DFT results

r2SCAN predicts that a substitutional iridium impurity at the nickel site in a sheet of NiS$_2$ (1 out of 8) has a lattice parameter a of 5.252 Å, a lattice parameter b of 5.350 Å, a thickness d from the bottommost to the topmost atom of 1.177 Å, an avg. dopant–NN distance (4 neighbors) of 2.247 Å and a relative variation of the area per atom of 2.454 %.

LDA predicts that the (111) surface of Sc2CrH6 (space group Fm-3m) (7.5 Å film) has a calculated E$_g$ of 0.79 eV.

r2SCAN predicts that Ti3AuN (space group Cmcm) has a lattice parameter a of 3.084 Å, a lattice parameter b of 10.94 Å and a c-axis length of 8.362 Å.

HSE06 predicts that a neutral gold vacancy (site 1 of 3) in Sn$_8$Cu$_5$Au$_3$ (space group P3m1, #156) (48-atom supercell, referenced to the pure elements) (remark: doubtful: it includes the strain energy of another functional's geometry) has a defect formation energy of 0.98 eV.

HSE06 predicts that a (100) slab of Sn$_2$Pb$_3$Se$_2$Te$_3$ (space group C2/m, #12) (d$_{slab}$ = 12.7 Å) has an ionisation energy of 4.48 eV.

HSE06 gives a (001) slab of Al$_4$CuPt (space group C2/m, #12) (d$_{slab}$ = 21.1 Å) an electronic density of states near the Fermi level (within about 0.2 eV) of 0.299 states/eV per atom.

r2SCAN+D3(BJ)-ATM predicts that a (010) slab of ordered Mg$_{0.5}$Cd$_{0.5}$S$_{0.75}$Se$_{0.25}$ (space group Cm, #8) (d$_{slab}$ = 6.2 Å) has a surface energy of 0.62 J/m².

r2SCAN predicts that a (010) slab of Au$_2$RhBa$_5$ (space group Pbam, #55) (d$_{slab}$ = 13.4 Å) (remark: doubtful: the cells may differ in a second way, such as a distortion that only some of them made, so their differences needn't come from the stated change) has a work function of 2.34 eV.

vdW-DF predicts that AlH3 (space group Cmcm) has a calculated largest E$_g$ near the Fermi energy of 3.541 eV and a calculated energy gap between occupied and unoccupied states of 3.541 eV. In experiments on AlH3 (R-3c), the optical gap is 3.72 eV (powder, UV-vis diffuse reflectance absorption edge).

LDA (VWN) gives a (10$\bar{1}$0) slab of CuAg$_3$ (space group P6$_3$/mmc, #194) (d$_{slab}$ = 9.7 Å) (remark: doubtful: it includes the strain energy of another functional's geometry) a surface energy of 1.26 J/m².

r2SCAN predicts that WCr (space group Imma) has a lattice parameter a of 3.023 Å, a lattice parameter b of 4.257 Å, a c-axis length of 8.542 Å, a crystallographic density D$_x$ of 14.25 g/cm3, an average distance from each atom to its closest neighbor of 2.593 Å and a shortest interatomic distance of 2.581 Å.

HSE06 gives a substitutional mercury impurity at the copper site (site 1 of 2) in luzonite Cu$_3$AsS$_4$ (1 out of 15) an electronic density of states near the Fermi level (within about 0.4 eV) of 0.156 states/eV per atom.